Formula  Space group  measured  Theory  Result
Zn₁₅GeS₁₆  I4̄3m, cubic  -  DFT-r2SCAN  density ρ 4.06 g/cm^3; E_compound − E_competing phases 44 meV per atom; E_coh per atom 3.18 eV atom⁻¹
PdGa₅Al₃O₁₄  P1, triclinic  -  DFT-r2SCAN  density ρ 5.80 g/cm^3; E_compound − E_competing phases 29 meV per atom; E_coh per atom 5.24 eV atom⁻¹
ScTaO₄ (scandium orthotantalate)  P4̄2₁m, tetragonal  -  DFT-r2SCAN  density ρ 6.78 g/cm^3; E_compound − E_competing phases 19 meV per atom; E_coh per atom 7.35 eV atom⁻¹
MgCd₄Be₃Te₈  P4̄, tetragonal  -  r2SCAN+rVV10  density ρ 5.40 g/cm^3; E_compound − E_competing phases 25 meV per atom; E_coh per atom 2.96 eV atom⁻¹
La₂O₃ (lanthanum(III) oxide)  C2/m, monoclinic  La2O3 (P-3m1): density = 6.51 g/cm³ (theoretical full density), cohesive energy = 7.03 eV per atom (with the zero-point motion left in, extrapolated to 0 K, from enthalpies of formation and atomisation)  DFT-r2SCAN  density ρ 6.03 g/cm^3; E_compound − E_competing phases 78 meV per atom; E_coh per atom 6.88 eV atom⁻¹
HfPd₂Pt₆  P6₃/mcm, hexagonal  -  DFT-r2SCAN  density ρ 18.52 g/cm^3; E_compound − E_competing phases 39 meV per atom; E_coh per atom 5.91 eV atom⁻¹; density of states at the Fermi level 0.84 per eV per atom
Zr₂CBi₂  P3̄m1, trigonal  -  DFT-r2SCAN  density ρ 8.75 g/cm^3; E_compound − E_competing phases 0 meV per atom; E_coh per atom 5.36 eV atom⁻¹; density of states at the Fermi level 0.33 per eV per atom
V₂C (vanadium hemicarbide)  P3̄m1, trigonal  density = 5.75 g/cm³ (Mo2C type, x-ray)  DFT-r2SCAN  density ρ 5.86 g/cm^3; E_compound − E_competing phases 12 meV per atom; E_coh per atom 6.21 eV atom⁻¹; density of states at the Fermi level 0.35 per eV per atom